First-principles data

FePdB (Ima2) by DFT (PBEsol) → density of electronic states g(E) within roughly 0.2 eV on either side of the Fermi level 0.674 states/eV per atom, spin polarization around the Fermi energy -43.02 %, largest atomic spin magnetic moment 2.282 μB
α-sodium metavanadate (C2/c), (100) in-plane biaxial strain of +1% by DFT (LDA) → calculated minimum vertical band gap 3.146 eV; vs experiment: unstrained NaVO3 (C2/c): band gap 3.1 eV (powder, 295 K, diffuse reflectance)